1. ordered W₀.₇₅Mo₀.₂₅Se₂ (Pmm2), point defect Cl_Se (site 3 of 4), 1 out of 16: PBE+D3(BJ) cell length a 3.263 angstrom, b-axis lattice constant 12.75 angstrom, lattice parameter c 5.652 angstrom, avg. dopant–NN distance (3 neighbors) 2.498 angstrom, volumetric strain based on volume per atom -1.219 %
2. ZrMoN₂(112̄0) slab (P6̄m2), 8.9 Å thick film: PBE vacuum work function 3.7 eV
3. LiNiP(100) slab (P4/nmm), 3.7 Å thick film: PBE surface energy σ 0.8 J/m^2
4. LiInO2 (I41/amd), (100) surface, 8.7 Å film: PBEsol ionization energy 5.6 eV
5. Na₂Te (sodium telluride) (Pnma): vdW-DF-cx (remark: doubtful: it includes the strain energy of another functional's geometry) formation enthalpy -1.0 eV atom⁻¹; vs lab value: Na2Te (cubic, Fm-3m): formation enthalpy -353 kJ/mol (298 K)
6. Ga2Al2SbAs3 (Amm2), neutral As-on-Sb antisite, 48-atom cell, from the pure elements: PBEsol energy of formation -0.8 eV
7. ordered Y₂Se₀.₅S₀.₅Te₂ (Imm2): r²SCAN computed widest gap in the density of states around E_F 0.992 eV, computed HOMO-LUMO energy gap ΔE_HL 0.992 eV
8. BiSbSeTe2 (Pm): PBEsol+D3 (remark: doubtful: it includes the strain energy of another functional's geometry) formation enthalpy -0.2 eV atom⁻¹
9. L11 PtAg(112̄0) slab (R3̄m), 8.3 Å thick film: PBEsol average nearest-neighbor distance ⟨d_NN⟩ 2.692 angstrom, slab thickness between the outermost nuclei 7.106 angstrom, smallest interatomic separation 2.603 angstrom
10. chalcopyrite BeSiAs₂: PET-OMat-S (machine-learned potential) formation enthalpy -0.2 eV atom⁻¹
11. Ni₃Ga₄ (C2/m): PBEsol cell length a 11.44 angstrom, b-axis lattice constant 3.778 angstrom, lattice parameter c 4.752 angstrom, density ρ 7.676 g/cm^3, average nearest-neighbor distance ⟨d_NN⟩ 2.398 angstrom, lattice angle β of the conventional cell 106.5 °
12. Ge3Si2C (Cm): PBE computed electronic band gap 0.0 eV
13. ordered In₀.₄Ga₀.₄Al₀.₂P(010) slab (Imm2), 7.9 Å thick film: PET-OMat-S (machine-learned potential) surface energy σ 0.7 J/m^2
14. 2H-LiNbS₂ (P6₃/mmc), point defect Va_S (q = 0), 32-atom supercell: PBEsol average outward displacement of the defect's nearest neighbors -0.008 angstrom, maximum host-atom displacement 0.029 angstrom
15. ordered Zr₀.₅Ti₀.₅N(010) slab (Pmmn), 8.8 Å thick film: PBEsol average nearest-neighbor distance ⟨d_NN⟩ 2.110 angstrom, slab thickness between the outermost nuclei 6.734 angstrom, smallest interatomic separation 2.021 angstrom
16. TaMoN(100) slab (P4/nmm), 4.6 Å thick film: PBEsol density of states within about 0.2 eV of the Fermi energy 0.715 states/eV per atom
17. trirutile iron tellurate(001) slab, 4.5 Å thick film: PBE (remark: not the ground state) surface energy σ 1.1 J/m^2
18. rutile SnO2 (P42/mnm): PBE mean atomic volume 13 Å^3/atom; vs lab value: volume 11.92 Å³/atom (diffraction)
19. HfNi2Si2 (I4/mmm), (100) surface, 3.7 Å film: PBEsol vacuum work function 4.5 eV
20. corundum-type titanium(III) oxide(0001) slab, 7.0 Å thick film: revPBE density of states within about 0.2 eV of the Fermi energy 1.264 states/eV per atom
21. BaSr₂Ti₃O₉ (P4/mmm), point defect Va_O (q = 0) (site 1 of 4), 30-atom supercell: PBEsol average outward displacement of the defect's nearest neighbors 0.098 angstrom, maximum host-atom displacement 0.266 angstrom
22. Be₄ReGa (F4̄3m), point defect Al_Ga, 1 out of 4: PBEsol cell length a 6.167 angstrom, avg. dopant–NN distance (16 neighbors) 2.584 angstrom, volumetric strain based on volume per atom -0.126 %
23. Zr₃Ta₄C₇ (C2/m): LAK (remark: doubtful: it includes the strain energy of another functional's geometry) formation enthalpy -0.8 eV atom⁻¹
24. antifluorite dicalcium silicide(111) slab, 12.4 Å thick film: r²SCAN average nearest-neighbor distance ⟨d_NN⟩ 3.096 angstrom, slab thickness between the outermost nuclei 10.29 angstrom, smallest interatomic separation 3.087 angstrom
25. CrTaN2 (Cm): r²SCAN (remark: not the ground state; doubtful: it includes the strain energy of another functional's geometry) formation enthalpy -0.6 eV atom⁻¹
26. TlSbTe₂ (thallium antimony telluride) (R3̄m): HSE06@PBE computed direct gap E_g,dir 0.404 eV
27. zinc-blende GaP (F-43m), (110) surface, 5.8 Å film: PBE0@PBE CBM depth below vacuum 4.5 eV; vs lab value: electron affinity 3.45 eV (single crystal, (110) face, cleaved surface, approximate preliminary value, photoemission)
28. OsRuAl₄(100) slab (C2/m), 16.7 Å thick film: HSE06 (remark: doubtful: the k-mesh, or the interpolation on it, may be too coarse) vacuum work function 2.9 eV
29. TiIrO4 (Cmmm), (010) surface, 13.0 Å film: PW91 density of states within about 0.2 eV of the Fermi energy 0.486 states/eV per atom
30. TiWN (P3m1), point defect Va_W (q = 0), 27-atom supercell: PBEsol density of states within about 0.4 eV of the Fermi energy 0.449 states/eV per atom
31. In₃AlGa₂P₃As₃ (Cm): PBE (remark: doubtful: it includes the strain energy of another functional's geometry) formation enthalpy -0.3 eV atom⁻¹
32. full-Heusler MnNi₂Sn: PBEsol density of states within about 0.2 eV of the Fermi energy 0.660 states/eV per atom, Fermi velocity averaged over the Fermi surface 4.401 10⁵ m/s, spin polarization near E_F -27.68 %, largest on-site spin moment 3.411 μ_B